## WGeSi (space group I4mm), pressure: 12 GPa
DFT (PBEsol) results
electronic density of states near the Fermi level (within about 0.2 eV): 0.131 states/eV per atom

## NbPb2ScO6 (space group P4/mmm)
HSE06 hybrid DFT results
calculated minimum direct band gap: 2.361 eV
experimental value: NbPb2ScO6 (alloy, Pm-3m): band gap 3.2 eV (optical absorption edge)

## Li2Mn3B2 (space group Pbam)
DFT (PBE) results
total magnetic moment per atom: 0.86 μ_B/atom

## MoW3O12 (space group Cm), pressure: 10 GPa
DFT (PBEsol) results
calculated minimum direct band gap: 1.003 eV